DFT results

| Formula | Space group | System | measured | Functional | Remark | Result |
|---|---|---|---|---|---|---|
| layered lithium niobite | - | uniaxial strain ∥ [1-100]: +3% | - | r2SCAN meta-GGA | - | harmonic mean of the directional hole effective masses 0.633 mₑ; total energy per atom referenced to zero strain 10.25 meV/atom; σ_uniaxial (tensile > 0) 11.42 GPa |
| tetragonal ZrCo2Si3 | I4/mmm | - | - | GGA-PBEsol | - | mean atomic volume 13.7 Å³ per atom |
| NaBaCoH6 | F-43m | +1.12% shear strain between [110] and [001] | - | GGA-PBEsol | - | total energy per atom referenced to zero strain 0.062 meV/atom; shear stress τ 0.155 GPa |
| orthorhombic Ga5Sb2AsS3 | Pmm2 | - | - | r2SCAN+SOC | doubtful: it includes the strain energy of another functional's geometry | formation enthalpy -0.48 eV per atom |
| trigonal PbCd2S3 | P3m1 | - | - | r2SCAN meta-GGA | doubtful | harmonic mean of the directional hole effective masses 1.519 mₑ |
| cubic Zn2Gd | Fd-3m | - | - | GGA-PBEsol | not the ground state | magnetic moment per atom 2.43 μB/atom |
| monoclinic RuPd5 | C2/m | - | - | r2SCAN meta-GGA | - | mean atomic volume 14.7 Å³ per atom |
| antiperovskite Sr3SnO | - | - | - | r2SCAN meta-GGA | - | bulk modulus B 49 GPa |
| orthorhombic HfGe2 (hafnium digermanide) | Cmcm | uniaxial strain ∥ [100]: +3% | - | rMS-RPBEl | - | N(E) within ~0.2 eV of E_F 0.276 states/eV per atom |
| orthorhombic LaY2RhPd2In3 | Amm2 | - | - | DFT-LDA | - | mean atomic volume 21.1 Å³ per atom |
| rhombohedral CoPdSi4 | R-3m | - | - | optB88-vdW | - | N(E) within ~0.2 eV of E_F 0.185 states/eV per atom |
| tetragonal BaCuTeF | P4/nmm | - | band gap 2.3 eV (298 K, bulk sample) | PBE0 | - | calculated minimum vertical band gap 2.578 eV |
| tetragonal SrZn4Ge3 | P4/mmm | - | - | GGA-PBEsol | - | formation enthalpy -0.22 eV per atom |
| tetragonal thallium monoselenide | - | - | - | r2SCAN meta-GGA | without LO-TO splitting | maximum zone-center phonon frequency (no LO-TO splitting) 194 1/cm |
| orthorhombic ordered SnSe0.5Te0.5 | Pmn2_1 | - | - | r2SCAN+rVV10 | - | formation enthalpy -0.36 eV per atom |
| TaAg6Al5 | Cmmm | - | - | HSE06 hybrid DFT | - | N(E) within ~0.4 eV of E_F 0.301 states/eV per atom |
| rhombohedral ordered Mg0.25Hg0.75S | R3m | - | - | GGA-PBEsol | - | mean atomic volume 24.7 Å³ per atom |
| tetragonal LiMnAs | P4/nmm | +1% equibiaxial strain in (100), other strain components zero | LiMnAs (P4/nmm): ordered moment 3.72 μB (for Mn, at 1.6 K, by neutron diffraction, on a powder) | GGA-PBEsol | - | maximum site-projected spin moment 3.477 μB; total energy per atom referenced to zero strain 1.108 meV/atom; average of the two in-plane principal stresses (tension taken as positive) 1.217 GPa |
| tetragonal Fe5Ge3 | I4/mcm | - | Fe5Ge3 (B8_2, P63/mmc): ordered moment 2.4 μB (for Fe, 0 K, 2c site) | r2SCAN meta-GGA | - | N(E) within ~0.4 eV of E_F 0.652 states/eV per atom; spin polarisation of the electronic states near the Fermi level -46.08 %; maximum site-projected spin moment 2.592 μB |
| orthorhombic V4CoNi3Si4 | Pmm2 | at a pressure of 6 GPa | - | r2SCAN meta-GGA | - | N(E) within ~0.4 eV of E_F 0.549 states/eV per atom |
| cubic TaCoNiGa | F-43m | at the lattice parameters of TaCoNiAl | - | MS2 | - | N(E) within ~0.2 eV of E_F 0.638 states/eV per atom; Fermi velocity averaged over the Fermi surface 3.034 10⁵ m/s; spin polarisation of the electronic states near the Fermi level -60.52 %; maximum site-projected spin moment 1.213 μB |
| hexagonal Nb3GeO6 | P6_322 | biaxial ε_∥ = +1.6%, (0001) plane | - | r2SCAN meta-GGA | - | mean atomic volume 13.5 Å³ per atom |
| tetragonal ZnSe (zinc(II) selenide) | P4_2/mnm | biaxial ε_∥ = +0.75%, (100) plane | unstrained ZnSe (phase not stated): band gap 2.7 eV (300 K, direct; zincblende and wurtzite not distinguished) | DD-RSH-CAM | - | calculated energy gap 2.86 eV |
| triclinic ordered Hf0.75Ti0.25RhSi | P-1 | - | - | GGA-PBEsol | - | mean atomic volume 15.1 Å³ per atom |
| Ni2PtAl3 | Cmmm | on the lattice of Ru2PtAl3 | - | r2SCAN meta-GGA | - | N(E) within ~0.2 eV of E_F 0.403 states/eV per atom |
| trigonal In5AlN3As3 | P3m1 | - | - | MS-B86bl | doubtful: it includes the strain energy of another functional's geometry | formation enthalpy 0.08 eV per atom |
| VMnAl2 | P4/mmm | -1.5% biaxial strain in the (001) plane | - | GGA-PBEsol | - | N(E) within ~0.2 eV of E_F 0.716 states/eV per atom; Fermi velocity averaged over the Fermi surface 3.119 10⁵ m/s; spin polarisation of the electronic states near the Fermi level -0.61 %; maximum site-projected spin moment 2.374 μB; magneto-crystalline anisotropy energy per atom (positive values indicate an easy axis) 0.070 meV/atom; magnetocrystalline anisotropy constant K (K > 0 for an easy axis) 0.842 MJ/m³ |
| hexagonal Eu2NiCuAs2 | P-6m2 | - | - | GGA-PBEsol | - | formation enthalpy -0.92 eV per atom |
| PdTaF6 | Fm-3m | - | - | GGA-PBEsol | - | wavenumber of the lowest-lying optical phonon at the Brillouin zone centre (negative if imaginary) -39.17 1/cm |
| trigonal TaSn4S8Se2 | P3m1 | - | - | HSE06 hybrid DFT | - | calculated energy gap 0.00 eV |
| Ba2Rh2Zn | R-3m | +1.6% biaxial strain in the (10-10) plane, other dimensions held | - | r2SCAN meta-GGA | - | N(E) within ~0.2 eV of E_F 0.686 states/eV per atom; total energy per atom referenced to zero strain 3.107 meV/atom; average of the two in-plane principal stresses (tension taken as positive) 0.962 GPa |
| tetragonal HfVMoGa4 | I-4m2 | - | - | HSE06 hybrid DFT | - | formation enthalpy -0.37 eV per atom |